Crystal	Space group	Case	Functional	Remark	Result	measured
trigonal Bi2Se3 (bismuth selenide)	P31c, no. 159	-	GGA-PBEsol	-	average volume per atom 29 Å³/atom	Bi2Se3 (R-3m): volume 28.38 Å³/atom (diffraction)
monoclinic Sc2In2N3F3	C2, no. 5	-	PBEsol0	-	computed E_gap 3.5 eV	-
orthorhombic PtGe3Ni2Si3	Amm2, no. 38	external pressure of 16 GPa	GGA-PBEsol	-	average volume per atom 13 Å³/atom	-
YPdAl5	P4/mmm	-	LDA+U	-	average volume per atom 18 Å³/atom	-
orthorhombic MgHg2ZnTe4	Pmm2, no. 25	uniaxial [001] strain of -3%, laterally clamped	B3LYP	-	computed E_gap 1.5 eV	-
tetragonal Ge2SeTe	P4/mmm, no. 123	-	PET-OMat-S (machine-learned potential)	without LO-TO splitting	top zone-centre optical mode 86 cm-1	-
tetragonal Pb2Lu2O5	P4/mmm, no. 123	-	HSE	-	average volume per atom 16 Å³/atom	-
Cu2TiCl6	R3	-	vdW-DF2	-	computed E_gap 1.0 eV	-
triclinic C24H12B2N4S4	P-1, no. 2	external pressure of 0.5 GPa	r²SCAN+D3(BJ)	-	longest C bond length in the first coordination shell 1.432 Å; relative volume change -3.947 %	-
Nb3WMo3	Fmm2	-	MACE-MPA-0 (machine-learned potential)	-	K_0 266 GPa	-
cubic SrMnAl3	Pm-3m, no. 221	-	GGA-PBEsol	-	average volume per atom 20 Å³/atom	-
monoclinic Nb4Ru5Pt	C2/m, no. 12	-	r²SCAN+rVV10	-	computed E_gap 0.0 eV	-